DFT results

NaK3TiS4 (P-43m) / r2SCAN / m_e* 1.71 m₀
SrAl2O4 (C2), +0.75% biaxial strain in the (010) plane / rigid-ion Morse (force field) / ΔE vs. the undeformed cell 0.513 meV atom⁻¹ / average in-plane stress (σ_xx + σ_yy)/2 (tensile > 0) 0.833 GPa
Mg3Cu2Pb (P4/mmm) / r2SCAN (remark: without LO-TO splitting) / top zone-centre optical mode 278 cm-1
Sc2PbHfO6 (R3) / r2SCAN / lowest Γ-point phonon frequency excluding acoustic modes (imaginary reported as negative) 81.18 cm-1 / direction-averaged optical dielectric constant 4.958 / long-wavelength index of refraction (isotropic average) 2.227 / optical birefringence (extraordinary minus ordinary) -0.061
RhCuGa2 (I-4m2) / LDA / E_f -0.4 eV per atom
PbGeSi4 (P3m1) / HSE06 / bulk modulus B 73 GPa
ZnTlInSnP4 (I-4) / SOGGA11 (remark: doubtful: the gap is so narrow that the bands may be inverted) / m_e* 0.03 m₀
Ca2PdCuAl4 (Amm2) / r2SCAN / E_f -0.5 eV per atom
K2SbO3F (I4mm) / DSH / theoretical minimum vertical band gap 5.587 eV
CdPSeTe2 (C2/m) / r2SCAN+D4 / E_f -0.2 eV per atom
Sn4Te2S3Se3 (P3m1) / LDA / average volume per atom 25 Å³ per atom
Y4Te3S4 (C2/m) / HSE06 / theoretical E_g 2.2 eV
HgO2 (Pa-3) / BEEF-vdW (remark: without LO-TO splitting) / top zone-centre optical mode 735 cm-1
MgZn3O4 (P-43m) / WC / theoretical minimum vertical band gap 1.314 eV; vs lab value: MgZn3O4 (alloy, P63mc): band gap = 3.83 eV (film, optical absorption)
NaIn2BiI6 (R3) / PBEsol / lowest Γ-point phonon frequency excluding acoustic modes (imaginary reported as negative) 25.28 cm-1 / direction-averaged optical dielectric constant 5.807 / long-wavelength index of refraction (isotropic average) 2.410
CsTlCu2Br4 (I222) / HSE06 (remark: doubtful: it relaxed to a cell whose proportions differ from the given one's by over 8%) / max. Γ phonon freq. (computed cell) 309.8 cm-1